Simulation summary

Y2TiAlO6 in #225 / GGA-PBE / volume per atom 11 A^3/atom
Nb2O5 in #59 / optB88-vdW / calculated band gap 2.2 eV [experiment: Nb2O5 (amorphous): band gap 3.4 eV]
AuGaSeTe, 2D sheet / GGA-PBE / N(E) within ~0.2 eV of E_F 0.653 states/eV per atom
CuP2BiSe6 in #163, under uniaxial strain of +1.5% in the [11-20] direction / MACE-MPA-0+D3(BJ) (machine-learned potential) / E_strained − E_unstrained -0.497 meV per atom / uniaxial stress (+ tensile, − compressive) 0.417 GPa
ZrMo2N3 in #182, biaxially strained by -2.4% in the (11-20) plane / PET-OMat-S (machine-learned potential) / volume per atom 11 A^3/atom
ScYGaN3 in #15 / GGA-PBE / ρ_calc 5.566 g/cm3 / average nearest-neighbor distance ⟨d_NN⟩ 2.194 Å / unit-cell edge length a 5.676 Å / b 9.684 Å / cell parameter along the c axis 5.711 Å / conventional unit-cell parameter β 111.0 degrees
Al3InP4 in P-43m, +1% uniaxial strain along [001], other dimensions held / B3LYP / calculated band gap 3.0 eV
Sr5OSe4 in I4/mmm / MACE-MPA-0 (machine-learned potential) / bulk modulus 47 GPa
Cs2NaCoF6 in #225 / GGA-PBEsol / N(E) within ~0.2 eV of E_F 0.754 states/eV per atom / spin polarisation of the electronic states near the Fermi level -100 % / largest on-site spin moment 3.079 Bohr magnetons
Pt6SnSi2 in #189 / PET-OMAD-S (machine-learned potential) / E_form -0.5 eV per atom
HfZrN in Cmmm / GGA-PBE / maximum first-shell bond length around zirconium 2.274 Å
Ba2ZrTiO6 in #123, +3% strain along the [001] axis, no transverse cell relaxation / GGA-PBEsol (remark: doubtful) / conduction-band effective mass 0.67 m_0
CoNi2RhAl4 in #47 / PET-OMat-S (machine-learned potential) / volume per atom 12 A^3/atom
cinnabar (HgS) in P3221 / PBE+D3 / conduction-band effective mass 0.73 m_0 [experiment: HgS (sphalerite, F-43m): electron mass 0.045 m_e]
Cu2WS2Se2, 2D sheet / LDA / m_h* (harmonic average over directions) 0.500 m_0
ordered Sn0.125Si0.875C in #6 / TPSS (remark: doubtful: it includes the strain energy of another functional's geometry) / E_form -0.2 eV per atom
Bi3AlO6 in #146 / SevenNet-0 (machine-learned potential) / G_H 15.87 GPa / polycrystalline Young's modulus (Hill) 44.75 GPa / C11 149.0 GPa / C12 119.4 GPa / C13 55.25 GPa / C33 78.23 GPa
SrTiO3 in #38, biaxially strained by -1% in the (010) plane / MACE-MPA-0 (machine-learned potential) / E_strained − E_unstrained 2.530 meV per atom / average of the two in-plane principal stresses (tension taken as positive) -3.358 GPa
ordered Cd0.25Zn0.75S in #156 / PBEsol0 / calculated band gap 3.2 eV [experiment: Cd0.25Zn0.75S (alloy, P63mc): band gap 3.2 eV (film, optical absorption)]
LiBaP in #189, biaxially strained by +1.6% in the (0001) plane / MACE-MPA-0 (machine-learned potential) / minimum optical phonon frequency ω_min at the Γ point (imaginary modes negative) 55.61 cm⁻¹
AgTe3 in #229, under uniaxial strain of +0.75% in the [111] direction / revPBE+D3(BJ) (remark: doubtful) / N(E) within ~0.2 eV of E_F 0.413 states/eV per atom / mean Fermi velocity ⟨v_F⟩ 8.094 10⁵ m/s
ordered Al0.75In0.25N in #8 / LDA / calculated E_g (direct) 2.248 eV
TbCo6Ga6 in Immm / GGA-PBE / E_form -0.3 eV per atom
ZnSnO3 in #12 / GGA-PBE / volume per atom 13 A^3/atom
Hf2MoTiO8 in #115 / r²SCAN / total magnetic moment per atom 0.2 μB/atom
ordered InTe0.5Se0.5, 2D sheet, strained -1% along both in-plane axes / MACE-MPA-0 (machine-learned potential) / E_strained − E_unstrained 1.125 meV per atom / avg. in-plane σ_2D (tension > 0) -0.303 N/m
Heusler Ni2MnSn in Fm-3m, -0.8% biaxial strain in the (111) plane / BLYP / calculated band gap 0.0 eV
Sr2MnFeO6 in #225, under an applied pressure of 2.5 GPa / GGA-PBEsol / total magnetic moment per atom 0.7 μB/atom
ordered Al0.5Ga0.5N in #166 / GGA-PBE / G_H 163.2 GPa / polycrystalline Young's modulus (Hill) 396.2 GPa / C11 513.9 GPa / C12 114.0 GPa / C13 65.99 GPa
Ag2PdH4 in #139 / r²SCAN / E_form 0.2 eV per atom
In5GaSe6, 2D sheet, strained -0.75% along both in-plane axes / PBE0@PBE / calculated band gap 3.0 eV
InGaAlP3 in P3m1, on the lattice of InGaAlAs3 / GGA-PBEsol / G_H 38.44 GPa / polycrystalline Young's modulus (Hill) 89.80 GPa / C11 99.75 GPa / C12 19.66 GPa / C13 13.88 GPa